First-principles data

Task: estimate the rev-vdW-DF2 result for B<sub>6</sub>Ce in Pm-3m, no. 221.
Answer: mean atomic volume 9.9 Å³ per atom
Experiment gives it a volume of 10.14 Å³/atom (298 K, diffraction).

Task: estimate the r2SCAN result for Heusler Co<sub>2</sub>FeGe in Fm-3m, no. 225.
Answer: mean atomic volume 11.6 Å³ per atom

Q: What does r2SCAN give for M-type hexaferrite BaFe<sub>12</sub>O<sub>19</sub>?
A: The mean atomic volume is 10.8 Å³ per atom.
When it is measured, the volume is 10.55 Å³/atom (diffraction).

Task: estimate the HSE06 result for Cl<sub>3</sub>HgTl in Pnma, no. 62.
Answer: mean atomic volume 31.6 Å³ per atom